Computed values

monoclinic TiNbI6 in C2/m; rev-vdW-DF2 (remark: doubtful); volume 34 Å³/atom
tetragonal CrFe2Pt9 in P4/mmm; PET-OMat-S (machine-learned potential); volume 15 Å³/atom
Sr2La2MgIn3 in R3m; DFT-r2SCAN; volume 32 Å³/atom
rhombohedral LaPdRh3Hg in R3m; DFT-PBEsol; volume 18 Å³/atom
rutile HfO2 in P42/mnm; DFT-PBEsol; volume 12 Å³/atom [lab value: HfO2 (P21/c): volume 11.53 Å³/atom (diffraction)]
monoclinic Ba5As2 in C2/c; DFT-PBEsol; volume 40 Å³/atom
orthorhombic PdAu6In in Fmmm; PET-OMAD-S (machine-learned potential); volume 17 Å³/atom
NaCl-type AmP; PBEsol+D4; volume 22 Å³/atom [lab value: volume 23.29 Å³/atom (diffraction)]
tetragonal Sc4CS3 in I4/mmm; DFT-HSE06; volume 16 Å³/atom
half-Heusler HfRhAs in F-43m; PET-OMat-S+D3(BJ) (machine-learned potential); volume 18 Å³/atom
orthorhombic V3SiC in Cmcm; DFT-PBEsol; volume 11 Å³/atom
hexagonal NbS2 in P-6m2; DFT (LDA); volume 18 Å³/atom
Rb2TeBr4I2 in I4/m; r²SCAN+rVV10; volume 37 Å³/atom
monoclinic CaFeO2Cl in C2/m; CHGNet 0.3.0 (machine-learned potential); volume 17 Å³/atom [lab value: volume 16.21 Å³/atom (diffraction)]
PdZnF6 in R-3; DFT-r2SCAN; volume 12 Å³/atom [lab value: volume 12.10 Å³/atom (diffraction)]
orthorhombic Y4CBi2 in Fmmm; DFT-HSE06; volume 27 Å³/atom
tetragonal Ni9Al2Si in P4/mmm; DFT-r2SCAN; volume 11 Å³/atom
Ru2Co2NiAl5 in Amm2; DFT-r2SCAN; volume 12 Å³/atom
cubic LaAlO3 in Pm-3m; MACE-MPA-0 (machine-learned potential); volume 11 Å³/atom [lab value: volume 11.11 Å³/atom (diffraction)]
Zr5FePt2 in Pbam; DFT-PBEsol; volume 19 Å³/atom
monoclinic Zn2Hg2TeSe3 in Cm; DFT-HSE06; volume 28 Å³/atom
trigonal NaLiTeF6 in P312; DFT-r2SCAN; volume 13 Å³/atom
W6PdIr in Pm-3; optB88-vdW; volume 16 Å³/atom
orthorhombic H2HgNCl in Pmma; r²SCAN+D3(BJ); volume 15 Å³/atom